How well do first-principles methods describe MnSnF6 (R-3)?

### Density
| source | value | notes |
|---|---|---|
| lab | 3.98 g/cm³ | LiSbF6 type, pycnometry |
| lab | 3.99 g/cm³ | LiSbF6 type, from X-ray cell |
| HSE | 3.69 g/cm³ | calculated |
| r²SCAN | 4.13 g/cm³ | calculated |
| r2SCAN+U | 4.13 g/cm³ | calculated |
| r2SCAN+U+rVV10 | 4.41 g/cm³ | calculated |
| r2SCAN+rVV10 | 4.42 g/cm³ | calculated |
| GGA-PBE | 3.66 g/cm³ | calculated |

### Volume
| source | value | notes |
|---|---|---|
| lab | 14.93 Å³/atom | diffraction |
| GGA-PBE | 16.31 Å³/atom | calculated |
| r2SCAN+rVV10 | 13.52 Å³/atom | calculated |
| r2SCAN+U | 14.46 Å³/atom | calculated |
| HSE | 16.19 Å³/atom | calculated |
| r²SCAN | 14.44 Å³/atom | calculated |
| r2SCAN+U+rVV10 | 13.55 Å³/atom | calculated |